First-principles data

| formula | space group | case | theory | remark | result | measured |
|---|---|---|---|---|---|---|
| tetragonal ordered Ba<sub>0.5</sub>Ca<sub>0.5</sub>CrO<sub>3</sub> | #123 | under biaxial strain of -3% in the (001) plane | PBEsol | not the ground state | perpendicular strain ε<sub>⊥</sub> along the (001) normal 3.687 % | - |
| trigonal ScBN<sub>2</sub> | #156 | at the lattice parameters of AlBN<sub>2</sub> | PET-OMAD-S (machine-learned potential) | - | C<sub>11</sub> 263.9 GPa; C<sub>12</sub> 284.4 GPa; C<sub>13</sub> 355.2 GPa; C<sub>33</sub> 599.7 GPa; C<sub>44</sub> -610.3 GPa | - |
| orthorhombic MoW<sub>2</sub>Si<sub>6</sub> | #21 | under uniaxial strain of +1.6% in the [100] direction | PBE | - | lattice constant a 4.690 Å; b-axis lattice constant 7.995 Å; lattice constant c 6.605 Å; crystal density 8.475 g/cc; ⟨d<sub>NN</sub>⟩ 2.573 Å; shortest center-to-vertex distance in the Si coordination polyhedron 2.567 Å | - |
| rock-salt GeSe | Fm-3m | - | PET-OMAD-S (machine-learned potential) | - | volume 21.5 Å^3/atom | GeSe (Pnma): volume = 22.91 Å³/atom (diffraction) |
| ErHf | P-6m2 | - | PET-OMat-S (machine-learned potential) | - | volume 25.8 Å^3/atom | - |
| Co2Ni3Si10 | I4/mmm | - | PBEsol | - | electronic DOS in a window of about ±0.4 eV centered on the Fermi energy 0.206 states/eV per atom; VRH shear modulus G 77.86 GPa; Young's modulus E in the Hill approximation 203.6 GPa; C<sub>11</sub> 295.7 GPa; C<sub>12</sub> 85.57 GPa; C<sub>13</sub> 145.2 GPa | - |
| rhombohedral ordered AlP<sub>0.5</sub>Sb<sub>0.5</sub> | #160 | under an applied pressure of 4 GPa | PBE+D3(BJ) | - | reciprocal of the direction-averaged inverse hole effective mass 0.238 m_e | - |
| RuIrGeSi | P4mm | -0.5% biaxial strain in the (001) plane | r²SCAN | - | calculated bandgap 0.00 eV | - |
| tetragonal ordered Hf<sub>0.5</sub>Zr<sub>0.5</sub>C | #123 | - | PBE | - | volume 12.8 Å^3/atom | - |
| trigonal ScNbBe<sub>2</sub>Si<sub>2</sub> | #164 | under an applied pressure of 4 GPa | PBEsol | - | lattice constant a 3.649 Å; lattice constant c 6.843 Å; crystal density 4.462 g/cc; ⟨d<sub>NN</sub>⟩ 2.300 Å; average of the 12 shortest interatomic distances from the Nb site 2.673 Å | - |
| Hg5Se2Te3 | R3m | - | PBE | - | wavenumber of the lowest-lying optical phonon at the Brillouin zone centre (negative if imaginary) 15.71 cm⁻¹ | - |
| MoTe<sub>2</sub> | - | 2D sheet | PBEsol | - | ⟨d<sub>NN</sub>⟩ 2.714 Å; thickness d from the bottommost to the topmost atom 3.617 Å; lattice constant a 3.505 Å; average of the 3 shortest interatomic distances from the Te site 2.714 Å | - |
| rhombohedral ordered In<sub>0.5</sub>Ga<sub>0.5</sub>Te | #160 | - | PBE+D3(BJ) | doubtful: the gap is so narrow that the bands may be crossed or inverted | calculated bandgap 0.08 eV | - |
| beta-Si<sub>3</sub>N<sub>4</sub> | - | starting from the P63 structure | r²SCAN | - | ε<sub>∞</sub> (isotropic average) 4.013 | electronic permittivity = 4 |
| monoclinic ordered WSe<sub>0.25</sub>S<sub>1.75</sub> | #8 | under biaxial strain of -1% in the (100) plane | PET-OMat-S+D3(BJ) (machine-learned potential) | - | volume 17.7 Å^3/atom | - |
| monoclinic Cu<sub>6</sub>SeS<sub>5</sub> | #8 | under biaxial strain of -0.8% in the (010) plane | r²SCAN | - | lattice constant a 6.573 Å; b-axis lattice constant 3.800 Å; lattice constant c 16.34 Å; crystal density 5.049 g/cc; ⟨d<sub>NN</sub>⟩ 2.211 Å; shortest center-to-vertex distance in the Se coordination polyhedron 2.238 Å | - |
| cubic Mo | #225 | - | LDA | - | volume 15.3 Å^3/atom | Mo (Im-3m): volume = 15.58 Å³/atom (diffraction) |
| PtSe | - | 2D sheet | SevenNet-0 (machine-learned potential) | without LO-TO splitting | highest Γ-point phonon frequency 208 cm⁻¹ | - |
| Nb2Cu | P4/mmm | - | PBEsol | - | K<sub>0</sub> 159 GPa | - |
| orthorhombic ordered In<sub>0.75</sub>Ga<sub>0.25</sub>P<sub>0.75</sub>Sb<sub>0.25</sub> | #25 | - | PBEsol | - | wavenumber of the lowest-lying optical phonon at the Brillouin zone centre (negative if imaginary) 42.33 cm⁻¹ | - |
| trigonal AlGa<sub>2</sub>In<sub>3</sub>P<sub>6</sub> | #156 | - | PBEsol | - | electron effective mass 0.10 m_e | - |
| Al2TaNbO8 | Cm | -2% biaxial strain in the (010) plane | MACE-MPA-0 (machine-learned potential) | - | volume 11.9 Å^3/atom | - |
| Li2Pb | Fd-3m | - | PET-OMat-S (machine-learned potential) | without LO-TO splitting | highest Γ-point phonon frequency 449 cm⁻¹ | - |
| B1 TiO | - | - | PBE | - | volume 9.9 Å^3/atom | volume = 9.89 Å³/atom (diffraction) |